Formula, Symmetry, Case, lab value, Method, Remark, Computed band gap [eV]
H2ZnO2, "P-3m1, trigonal", -, -, PBE+D3(BJ), -, 2.48
Li4H8O4BrCl3, Pm, -, -, PBE+D2, -, 5.25
AlGaScN3, "I4mm, tetragonal", -, -, HSE03, -, 1.75
Ge2SeS3, "C2, monoclinic", -, -, PBE, -, 2.04
ZnCuSrGe2, "I-4m2, tetragonal", "(100)-oriented surface, thickness t = 8.5 Å", -, LDA, -, 0.00
Pd4S (tetrapalladium sulfide), "P-421c, tetragonal", "(001)-oriented surface, thickness t = 5.5 Å", -, r2SCAN, -, 0.00
AlCaAs, "P3m1, trigonal", "(11-20)-oriented surface, thickness t = 9.9 Å", -, PBE+D3(BJ), -, 0.33
L12 Fe3Pt, Pm-3m, "(111) surface, 8.5 Å film", -, LDA (VWN), -, 0.00
PtSn2S3Se3, "Cm, monoclinic", "freestanding sheet, N = 2 layers", -, optB88-vdW, -, 0.83
CrMoSi2, "P21, monoclinic", "(001)-oriented surface, thickness t = 9.4 Å", -, r2SCAN+rVV10, -, 0.00
SnPbS2, "Amm2, orthorhombic", -, SnPbS2 (Pnma): optical gap = 1.05 eV, GLLB-SC, -, 1.25
TiO2, P42/nmc, -, "TiO2 (anatase, I41/amd): band gap = 3.2 eV (bulk)", PBEsol, -, 2.36
fcc copper, -, "(111)-oriented surface, thickness t = 10.5 Å", "bulk Cu (Fm-3m): band gap = 0 eV (a metal, no gap)", rSCAN, -, 0.00
PtSnSe4, -, freestanding sheet, -, PBE0@PBE, -, 2.19
SrSbSe3, "R-3, rhombohedral", -, -, HSE06@PBE, -, 1.94
3C-SiC, F-43m, -, "band gap = 2.4 eV (3C, 300 K)", GW (G₀W₀@PBE), -, 2.22
rucklidgeite (Bi2PbTe4), -, "freestanding sheet, 1-layer slab", "Bi2PbTe4 (R-3m): band gap = 0.23 eV (an indirect gap, at 17 K, by angle-resolved photoemission, on a single crystal)", PBE, -, 1.04
InSc2Y3N6, -, "(010)-oriented film, t_film ≈ 7 Å, surface ∥ parent {110}_tet, La replacing the outermost Y", -, HSE06, -, 1.08
Ga4TeSeS2, "P3m1, trigonal", -, -, PBE0, -, 1.53
Al9Rh2, "P21/c, monoclinic", "(001)-oriented surface, thickness t = 4.3 Å", -, PBEsol, -, 0.00
Zn2SeS, "P2, monoclinic", -, -, PBE+rVV10L+U, -, 1.36
In4TeSeS2, "P3m1, trigonal", -, -, HSE06, -, 0.66
MoTiN2, "P-6, hexagonal", -, -, RPBE, -, 0.00
SnGeO4, "I41md, tetragonal", -, -, rSCAN, -, 1.70
Mo3SnW4S16, "P-6m2, hexagonal", -, -, HSE06, -, 0.00
IrTaSi, "Pnma, orthorhombic", "(010)-oriented surface, thickness t = 7.6 Å", -, rev-vdW-DF2, -, 0.00
VZrHfN3, "P3m1, trigonal", -, -, BLYP, doubtful, 0.00
In2SbP, "P-4m2, tetragonal", -, -, HSE06, -, 0.26
Bi2Sb2Se3Te3, Cm, "sheet, 1 layer", -, HSE06@PBE, -, 1.23
Zn2CdMgO4, "P3m1, trigonal", -, -, HSE06@PBE, -, 2.04
Heusler Ga2IrLi, -, "(110)-oriented surface, thickness t = 10.6 Å", "bulk Ga2IrLi (Fm-3m): band gap = 0 eV (a metal, no gap)", LDA, -, 0.00
BiSbSeTe2, "R3m, rhombohedral", "freestanding sheet, 1-layer slab", -, HSEsol, -, 1.11